Computed values

| crystal | space group | system | measured | theory | remark | result |
|---|---|---|---|---|---|---|
| Ir2AsPO8 | Imm2 | - | - | r2SCAN meta-GGA | doubtful: the gap is so narrow that the bands may be crossed or inverted | calculated band gap 0.12 eV |
| BaSbO3 | #146 | - | BaSbO3 (breathing-distorted cubic perovskite, Fm-3m): smallest direct gap = 2.54 eV (powder, 300 K, diffuse reflectance spectroscopy) | DFT-LDA | - | calculated Eg^dir 2.600 eV |
| Zn2HfO4 | #74 | - | - | DFT-LDA | - | directionally averaged hole effective mass (harmonic mean) 1.436 m_e |
| Mg2Si | Fm-3m | -2.4% uniaxial strain along [001] | unstrained Mg2Si (fluorite, Fm-3m): smallest direct gap = 2.1 eV (Γ15 to Γ1 transition, from optical spectra) | r2SCAN meta-GGA | - | calculated Eg^dir 2.433 eV |